First-principles data

hcp Ag [P63/mmc] (+1.5% shear strain between [11-20] and [0001]) was studied in PBEsol, where its density of states N(E) averaged over approximately EF ± 0.2 eV equals 0.281 states/eV per atom, its average Fermi velocity equals 13.28 10⁵ m/s, its strain-induced change in total energy equals 0.126 meV atom⁻¹ and its τ equals 0.327 GPa.

Within PET-OMAD-S (machine-learned potential), Mg2Cd4SeS3Te2 [P1] is found to have a bulk modulus B of 49 GPa.

In experiments on ZnTe (F-43m) at ambient pressure, the volume is 28.22 Å³/atom (diffraction). Within LDA, ZnTe [P6_3mc] (under 2 GPa) is found to have a cell volume per atom of 26 Å³ per atom.

Within MS2, Al3As2Sb [P3m1] is found to have a directional harmonic mean hole mass ⟨1/mh*⟩⁻¹ of 0.277 mₑ.

Within HISS, BeZn4S5 [I-4m2] ((001)-plane biaxial strain: +2.4%, cell clamped out of plane) (remark: without LO-TO splitting) is found to have a highest phonon wavenumber at q = 0 (without LO–TO splitting) of 554 cm⁻¹.

Al5N4 [R-3m] was studied in r2SCAN+D3(BJ)-ATM, where its calculated E_gap equals 0.0 eV.

AsNO [Cc] was studied in SevenNet-l3i5+D3(BJ) (machine-learned potential), where its cell volume per atom equals 15 Å³ per atom.

Within optB86b-vdW, MgZn2O3 [P-3m1] is found to have a cell volume per atom of 10 Å³ per atom.

FeB-type TiSi [Pnma] (+1% biaxial strain parallel to (001)) was studied in BEEF-vdW, where its density of states N(E) averaged over approximately EF ± 0.2 eV equals 0.316 states/eV per atom, its strain-induced change in total energy equals 2.609 meV atom⁻¹ and its average of the two in-plane principal stresses (tension taken as positive) equals 3.069 GPa.

MoGeC2 [P3m1] was studied in MS1, where its enthalpy of formation equals 0.6 eV per atom.

Be2SnGeP2As2 [C2] was studied in r2SCAN, where its frequency of the lowest Γ-point optical mode (negative values denote imaginary frequencies) equals 104.5 cm⁻¹.

Within PBE0, CsSrCO3F [P-6m2] is found to have a calculated E_gap of 6.8 eV.

MgInGa4S8 [F-43m] (-1% strain applied along the [111] axis) was studied in CHGNet 0.3.0 (machine-learned potential) (remark: without LO-TO splitting), where its highest phonon wavenumber at q = 0 (without LO–TO splitting) equals 327 cm⁻¹.

Within r2SCAN, SrMgZn [P4/nmm] is found to have a calculated E_gap of 0.0 eV.

SiGe4C [P3m1] (under uniaxial strain of +2.25% in the [1-100] direction, other dimensions fixed) was studied in HSE06 (remark: without LO-TO splitting), where its highest phonon wavenumber at q = 0 (without LO–TO splitting) equals 654 cm⁻¹.

Within HSE06, Mo3In [P4/mmm] is found to have a calculated E_gap of 0.0 eV.

When SrO (Fm-3m) is measured, the volume is 17.18 Å³/atom (diffraction). Within PBEsol, rock-salt SrO is found to have a cell volume per atom of 17 Å³ per atom.

Experimentally, LiTaO3 (rhombohedral, R3c) has a formation enthalpy of -1416 kJ/mol (powder, 298 K, oxide melt solution calorimetry with thermochemical cycle). ilmenite-type LiTaO3 was studied in BLYP (remark: doubtful: it includes the strain energy of another functional's geometry), where its enthalpy of formation equals -2.9 eV per atom.

Ca2IrNi [R3m] (lattice fixed to that of Sr2IrNi) was studied in vdW-DF2, where its density of states N(E) averaged over approximately EF ± 0.2 eV equals 0.954 states/eV per atom and its average Fermi velocity equals 2.223 10⁵ m/s.

Within OFR2, ScRhCuZn [F-43m] is found to have a density of states N(E) averaged over approximately EF ± 0.2 eV of 0.566 states/eV per atom and an average Fermi velocity of 5.144 10⁵ m/s.

Cu3Ni3Sn2 [Fmmm] (-1.5% biaxial strain parallel to (100)) was studied in PET-OMat-S (machine-learned potential), where its strain-induced change in total energy equals 2.194 meV atom⁻¹ and its average of the two in-plane principal stresses (tension taken as positive) equals -1.879 GPa.

Within WC, Ni5Al3 [Cmmm] (+2% biaxial strain parallel to (010)) is found to have a density of states N(E) averaged over approximately EF ± 0.2 eV of 0.475 states/eV per atom.

Within HSE06, Mg2PbZnSe4 [I-42m] is found to have a lattice parameter a of 6.221 Å, a c-axis lattice parameter of 11.73 Å, a mass per unit volume of 4.661 g/cm^3, an average distance from each atom to its closest neighbor of 2.568 Å and an avg. distance from Mg to its 4 NNs of 2.600 Å.

Hf2NbSn [P4/mmm] was studied in HSE06, where its bulk modulus B equals 129 GPa.